| compound | space group | system | method | remark | result | measured |
|---|---|---|---|---|---|---|
| tetragonal K$_{2}$NaVO$_{8}$ | I$\bar{4}$2m | - | DFT-r2SCAN | - | density ρ 2.944 g/cm³; average nearest-neighbour interatomic distance 1.772 Å; unit-cell parameter a 6.608 Å; unit-cell edge length c 7.235 Å; mean nearest-neighbour (NN) distance of potassium for a coordination number of 4 2.612 Å; mean nearest-neighbour (NN) distance of sodium for a coordination number of 4 2.529 Å | - |
| rhombohedral LaCaPtAl | R3m | - | DFT-PBEsol | - | wavenumber of the lowest-lying optical phonon at the Brillouin zone centre (negative if imaginary) 78.92 cm⁻¹ | - |
| orthorhombic ordered Ba$_{0.75}$Sr$_{0.25}$PtNi | Pmm2 | - | DFT-PBEsol | - | longitudinal sound speed in the polycrystalline material 3.735 km s⁻¹; transverse acoustic velocity v$_{T}$ in polycrystalline form 1.855 km s⁻¹; θ$_{D}$ from elastic constants 233.9 K | - |
| tetragonal Ti$_{3}$Ta$_{3}$C$_{4}$N$_{2}$ | P4mm | - | PET-OMAD-S (machine-learned potential) | - | polycrystalline shear modulus in the Voigt-Reuss-Hill approximation 161.5 GPa; polycrystalline Young's modulus (Hill) 406.6 GPa; second-order elastic constant C$_{11}$ 484.3 GPa; second-order elastic constant C$_{12}$ 240.0 GPa; second-order elastic constant C$_{13}$ 117.6 GPa; second-order elastic constant C$_{33}$ 613.6 GPa | - |
| half-Heusler MgPtSb | - | +1% biaxial strain in the (110) plane | PET-OMat-S (machine-learned potential) | - | mean atomic volume 22 Å³ per atom | - |
| BeZnSTe | R3m | +1.6% uniaxial strain along [0001] | DFT-r2SCAN | - | average transverse strain -0.403 % | - |
| AgInTe2 | I-42d | at 1 GPa | DFT-HSE06 | - | (V − V$_{0}$)/V$_{0}$ -2.333 % | - |
| hexagonal Ru$_{2}$Pt | P$\bar{6}$2m | - | DFT (LDA) | - | formation energy from the elements 0.1 eV/atom | - |
| tetragonal Al$_{6}$P$_{5}$As | P$\bar{4}$m2 | - | GFN1-xTB (tight binding) | - | wavenumber of the lowest-lying optical phonon at the Brillouin zone centre (negative if imaginary) 65.66 cm⁻¹ | - |
| tetragonal In$_{2}$CuO$_{4}$ | P4/ncc | - | HISS | not the ground state | mean atomic volume 12 Å³ per atom | In2CuO4 (I4/mmm): volume 13.51 Å³/atom (diffraction) |
| orthorhombic GaAl$_{2}$P$_{3}$ | Imm2 | - | DFT-PBEsol | - | mean atomic volume 20 Å³ per atom | - |
| cubic Hf$_{3}$Si | Pm$\bar{3}$m | - | DFT (LDA) | - | mean atomic volume 18 Å³ per atom | - |